Calculated properties

Within optB88-vdW, In3Al2As4Sb [#160] is found to have a theoretical energy band gap of 0.00 eV. SnPS3 [#148] was studied in DFT-HSE06, where its theoretical energy band gap equals 2.09 eV. Within DD-r2SCANH, ordered Cd0.2Zn0.8O [#160] is found to have a theoretical energy band gap of 2.22 eV. Within DFT-r2SCAN, SrGa2Ge2 [#164] is found to have a theoretical energy band gap of 0.00 eV. Within DFT-HSE06, Cd2ScGe [#123] (with the lattice vectors of Mg2ScGe) is found to have a theoretical energy band gap of 0.00 eV. Within DFT-PBEsol, Ga2AlPAs2 [P3m1] is found to have a theoretical energy band gap of 1.02 eV. Within HISS, Ni2PdInSn2 [#74] is found to have a theoretical energy band gap of 0.00 eV. Within GFN1-xTB (tight binding), Ge13C [#119] (+1% equibiaxial strain in (001)) is found to have a theoretical energy band gap of 0.00 eV. Within PBEsol+DMFT, Hf2NiSn3 [R-3m] is found to have a theoretical energy band gap of 0.00 eV. Within PBEsol+DMFT, HfNbPtS6 [#156] (with the lattice vectors of HfTiPtS6) is found to have a theoretical energy band gap of 0.00 eV. Within HSEsol, Rh2PtNiAl4 [#166] (+3% shear deformation between [1-100] and [0001]) is found to have a theoretical energy band gap of 0.00 eV. Within DFT-HSE06, YWN3 [#6] (+2.4% (001) biaxial strain, out-of-plane dimension fixed) is found to have a theoretical energy band gap of 1.77 eV. GaAsSiO [P4/nmm] was studied in DFT-HSE06, where its theoretical energy band gap equals 0.00 eV. Na2PdC2 [#164] was studied in rMGGAC, where its theoretical energy band gap equals 0.89 eV. When it is measured, the smallest direct gap is 2.09 eV (powder, diffuse reflectance). Ag3PS4 [#31] (+1% equibiaxial strain in (100)) was studied in optB88-vdW, where its theoretical energy band gap equals 0.93 eV. As measured, unstrained Ag3PS4 (Pmn21) has an optical gap of 2.43 eV (at room temperature, by diffuse reflectance). Within DD-r2SCANH, TiSiO4 [Pmc21] is found to have a theoretical energy band gap of 5.13 eV. Within HSEsol, WPt3Zn2 [#123] is found to have a theoretical energy band gap of 0.00 eV. K4Pd2S3O3 [#8] was studied in DFT-HSE06, where its theoretical energy band gap equals 1.71 eV. Within DFT-HSE06, cubic CaTiO3 [Pm-3m] is found to have a theoretical energy band gap of 3.43 eV. When CaTiO3 (perovskite) is measured, the band gap is 3.5 eV (approximate value). TiGe3O8 [#115] was studied in RS-DDH, where its theoretical energy band gap equals 7.89 eV. Within DFT-HSE06, VW2N3 [#8] is found to have a theoretical energy band gap of 0.00 eV. Within PBEsol0+SOC, ordered MgAs0.5P3.5 [#1] (+1% equibiaxial strain in (001)) is found to have a theoretical energy band gap of 1.64 eV. MgCd4Se5 [R3m] (+2.4% biaxial strain in the (0001) plane) was studied in DFT-r2SCAN, where its theoretical energy band gap equals 1.18 eV. InBPAs [#156] was studied in DFT-PBEsol, where its theoretical energy band gap equals 0.00 eV. Within DD-RSH-CAM, Ag2RbPS4 [I-42m] (on the lattice of Na2RbPS4) is found to have a theoretical energy band gap of 2.62 eV. Within revTPSS, Ba3BiO [#221] is found to have a theoretical energy band gap of 0.00 eV. Ca2VO3 [#71] (+0.8% [010] uniaxial strain) was studied in DFT-r2SCAN, where its theoretical energy band gap equals 2.21 eV. Within GW (G₀W₀@r2SCAN), Ag2Ga2SeSTe2 [#5] (+0.5% equibiaxial strain in (001)) is found to have a theoretical energy band gap of 1.44 eV. La2YGa [#123] (with the lattice vectors of La2YSn) was studied in DFT-HSE06, where its theoretical energy band gap equals 0.00 eV. Within DD-RSH-CAM, tungstenite (WS2) [#194] (+3.6% shear deformation between [0001] and [11-20]) is found to have a theoretical energy band gap of 1.55 eV. In the lab, unstrained WS2 (2H, P63/mmc) shows a band gap of 1.4 eV (bulk, indirect). MnZnTe2 [#115] was studied in LDA+U, where its theoretical energy band gap equals 1.29 eV. When MnZnTe2 (alloy, F-43m) is measured, the optical gap is 2.0 eV (UV-vis-NIR absorption edge). MoFe3Si2 [#123] was studied in HISS, where its theoretical energy band gap equals 0.00 eV.